Simulation summary

Formula; Symmetry; Case; observed; Method; Volume per atom [Å3/atom]
cubic WO3; Pm-3m; -; WO3 (P21/c): volume 13.24 Å³/atom (diffraction); r2SCAN; 13.7
BaSrCr2O6; Fm-3m; +2% biaxial strain in the (001) plane; -; PET-OMat-S (machine-learned potential); 12.4